Computed values

PET-OMat-S (machine-learned potential) gives Pd$_{6}$AlBBi [#174] (remark: without LO-TO splitting) a top zone-centre optical mode of 389 cm^-1.
MACE-MPA-0 (machine-learned potential) predicts that ordered MgS$_{0.5}$Te$_{0.5}$ [#160] (remark: without LO-TO splitting) has a top zone-centre optical mode of 307 cm^-1.
GGA-PBE predicts that VTiGe$_{2}$Si$_{2}$ [#22] (under uniaxial strain of +1.6% in the [100] direction) has a N(E) within ~0.2 eV of E$_{F}$ of 0.378 states/eV per atom, an energy relative to the unstrained structure of 2.992 meV/atom and a σ (uniaxial, tension positive) of 4.030 GPa.
DFT-LDA gives barium manganese arsenide [#139] (under biaxial strain of -1% in the (001) plane) (remark: doubtful) a N(E) within ~0.2 eV of E$_{F}$ of 0.443 states/eV per atom.
optB88-vdW+U gives CuVCl$_{2}$F [#12] (P = 1.5 GPa) a net magnetization of 0.00 μ_B/atom.
r²SCAN gives ReWS$_{2}$Se$_{2}$ [#187] (remark: doubtful: it includes the strain energy of another functional's geometry) an E$_{f}$ of -0.51 eV atom⁻¹.
SevenNet-l3i5 (machine-learned potential) gives KMgH3 [Pm-3m] a mean atomic volume of 13.0 Å^3/atom. Experiment gives it a volume of 13.04 Å³/atom (diffraction).
GGA-PBEsol predicts that Fe$_{2}$CeDySi$_{2}$ [#99] (+1% biaxial strain parallel to (001), zero out-of-plane strain) has an average nearest-neighbour interatomic distance of 2.501 Å, a smallest first-neighbour distance of silicon of 2.317 Å and a maximum first-shell Si–neighbour separation r$_{max}$ of 2.334 Å.
GGA-PBEsol gives ordered Ge$_{1.5}$Si$_{1.5}$N$_{4}$ [#6] a lattice parameter a of 7.825 Å, a b-axis length of 2.995 Å, a c-axis length of 7.832 Å, a ρ$_{calc}$ of 4.309 g/cm3, an average nearest-neighbour interatomic distance of 1.763 Å and a lattice angle β of the conventional cell of 119.6 degrees.
rev-vdW-DF2 predicts that Hf2P3I3 [Pm] (+2% biaxial strain in the (001) plane, other dimensions held) has an energy relative to the unstrained structure of 4.843 meV/atom and an average in-plane stress (σ$_{xx}$ + σ$_{yy}$)/2 (tensile > 0) of 1.190 GPa.
PET-MAD-S 1.6 (machine-learned potential) predicts that ordered PbS$_{0.5}$Se$_{0.5}$ [#10] has a mean atomic volume of 28.1 Å^3/atom.
HSE06@PBE predicts that wurtzite GaP [P63mc] (+2.4% shear strain between [11-20] and [0001]) has a theoretical minimum direct energy gap of 2.004 eV. Experimentally, GaP (wurtzite, P63mc) has a band gap of 2.13 eV (nanostructure, 4 K).
DFT-LDA predicts that Al$_{2}$NP [#187] has an average electron effective mass of 0.16 m0.
GFN1-xTB (tight binding) predicts that B20 cobalt monosilicide (under biaxial strain of -1% in the (001) plane) has a lowest zone-center optical phonon frequency (negative if imaginary) of 166.8 cm^-1.
GGA-PBEsol gives Nb$_{2}$TaK$_{3}$O$_{9}$ [#8] (under biaxial strain of +2% in the (100) plane) an energy relative to the unstrained structure of 7.608 meV/atom and an average in-plane stress (σ$_{xx}$ + σ$_{yy}$)/2 (tensile > 0) of 4.841 GPa.
MACE-MPA-0 (machine-learned potential) predicts that WMoO6 [P4mm] (+1.6% uniaxial strain along [100], other dimensions held) (remark: without LO-TO splitting) has a top zone-centre optical mode of 933 cm^-1.